First-principles data

SeTe5Zn6 (P-4m2, No. 115) by PET-OMAD-S (machine-learned potential) -> Voigt–Reuss–Hill shear modulus 23.45 GPa, Young's modulus (Voigt–Reuss–Hill average) 60.86 GPa, elastic stiffness c11 87.89 GPa, elastic stiffness c12 22.20 GPa, elastic stiffness c13 40.28 GPa, elastic stiffness c33 69.98 GPa
Pb2Se3Sn (P-3m1, No. 164), Au on the Sn site, 1-in-4 replacement by LDA (remark: doubtful: it includes the strain energy of another functional's geometry) -> substitutional energy 1.87 eV
Mo (molybdenum), thin (111)-oriented layer, thickness ≈ 8 Å, W substituted for the outermost Mo by PBEsol -> density of states within about 0.2 eV of the Fermi energy 0.670 states/eV per atom
RuIr (P4/mmm), (110) surface, 5.7 Å film by PBEsol -> average nearest-neighbor distance 2.620 angstrom, z_max − z_min of the slab's atomic positions 3.649 angstrom, closest atom–atom distance 2.614 angstrom
Hf2ZrS5Se (P3m1), Sb substituting for Se, 1 in 4 by PBE+D3(BJ) -> substitutional energy 2.36 eV
BiSb3Se2Te3S (Cm) by PBE+D3(BJ) -> average distance from Te to its 3 nearest neighbors 3.027 angstrom, average distance from S to its 3 nearest neighbors 2.916 angstrom
titania-II, (001) slab, 12.2 Å slab by HSE06 -> ionization energy 7.87 eV; vs expt.: TiO2 (P42/mnm): ionisation energy = 7.36 eV (single crystal, (001) face, photoelectron spectroscopy)
HfO6SnSr2 (I4/m, No. 87), (100) slab, 11.5 Å slab by PBE -> CBM depth below vacuum 3.33 eV